Calculated properties

[AM05] monoclinic Hg₂ZnCdS₄ (mercury zinc cadmium sulfide) [Pm, no. 6], 2/2 superlattice (remark: doubtful: it includes the strain energy of another functional's geometry): formation energy per atom = -0.4 eV/atom
[PBEsol] rhombohedral Sc-Ir-Ni-Zn compound Sc₄IrNi₂Zn [R3̄m, no. 166]: formation energy per atom = -0.6 eV/atom
[MS-PBEl] orthorhombic diindium sulfide [Cmcm, no. 63] (remark: doubtful: it includes the strain energy of another functional's geometry): formation energy per atom = -0.2 eV/atom
[r²SCAN] Mg2PN3 [Cmc21]: formation energy per atom = -1.2 eV/atom
[PBEsol] tetragonal La₂Ir₃NiP₄ (lanthanum iridium nickel phosphide) [P4̄m2, no. 115]: formation energy per atom = -1.1 eV/atom
[PET-OMat-S (machine-learned potential)] CoPdPt6Si2Ge2 [P1], 2 + 2 superlattice: formation energy per atom = -0.5 eV/atom
[TM] cubic Nb-In-Sn compound Nb₆InSn [Pm3̄, no. 200], 1/1 superlattice (remark: doubtful: it includes the strain energy of another functional's geometry): formation energy per atom = -0.2 eV/atom
[r²SCAN] cubic Mg-La-Ga compound MgLaGa₄ [F4̄3m, no. 216]: formation energy per atom = -0.3 eV/atom
[PET-MAD-S 1.6 (machine-learned potential)] orthorhombic La₂Y₂GePTe₂ [Cmmm, no. 65], 1/1 superlattice: formation energy per atom = -1.5 eV/atom
[HSE06] orthorhombic Ba-Ca-Mg-Cd compound Ba₂Ca₂Mg₃Cd [Cmm2, no. 35], 2/2 superlattice: formation energy per atom = -0.1 eV/atom
[MS-PBEl] monoclinic Ta-Cu-Ni-Pd compound TaCuNiPd [P2₁/m, no. 11], 1/1 superlattice (remark: doubtful: it includes the strain energy of another functional's geometry): formation energy per atom = -0.2 eV/atom
[r2SCAN+rVV10] A15 Mo₃Ge: formation energy per atom = -0.2 eV/atom [observed: formation enthalpy = -21 kJ/mol]
[MACE-MPA-0 (machine-learned potential)] cubic triiron aluminide [Pm3̄n, no. 223]: formation energy per atom = -0.2 eV/atom [observed: Fe3Al (Fm-3m): formation enthalpy = -78 kJ/mol, or -0.202 eV/atom (assessed experimental data)]
[r²SCAN] rutile niobium(IV) oxide [P4₂/mnm, no. 136]: formation energy per atom = -2.8 eV/atom [observed: formation enthalpy = -797 kJ/mol (rutile type)]
[r²SCAN] monoclinic K₂AlInSb₂ (potassium aluminum indium antimonide) [Cm, no. 8], 3/3 superlattice: formation energy per atom = -0.5 eV/atom
[r²SCAN] tetragonal CaCoAuSiGe [P4̄m2, no. 115], 4/4 superlattice (remark: doubtful): formation energy per atom = -0.4 eV/atom
[r2SCAN+D4] In2O, sheet (remark: doubtful: it includes the strain energy of another functional's geometry): formation energy per atom = -0.7 eV/atom
[PET-OMat-S (machine-learned potential)] cubic U-Pt-Sn compound UPt₄Sn [F4̄3m, no. 216]: formation energy per atom = -0.5 eV/atom
[PBEsol] tetragonal Ir-Co-Pt-Ni compound Ir₄CoPtNi₂ [P4̄m2, no. 115], 1/1 superlattice: formation energy per atom = 0.0 eV/atom
[r²SCAN] InIr5 [P-3m1]: formation energy per atom = 0.1 eV/atom
[PET-OMAD-S (machine-learned potential)] Ca2PdIrIn [Pmmm], 1 + 1 superlattice: formation energy per atom = -0.6 eV/atom
[OFR2] hexagonal La₂NiCuAs₂ (lanthanum nickel copper arsenide) [P6̄m2, no. 187]: formation energy per atom = -1.1 eV/atom
[LDA] SnPbSb2O4ICl [Cm], 2 + 2 superlattice (remark: doubtful: it includes the strain energy of another functional's geometry): formation energy per atom = -1.3 eV/atom
[vdW-DF-C09] orthorhombic Mo₂W₂Ir₂PtAg [Pmm2, no. 25], 1/1 superlattice (remark: doubtful: it includes the strain energy of another functional's geometry): formation energy per atom = -0.1 eV/atom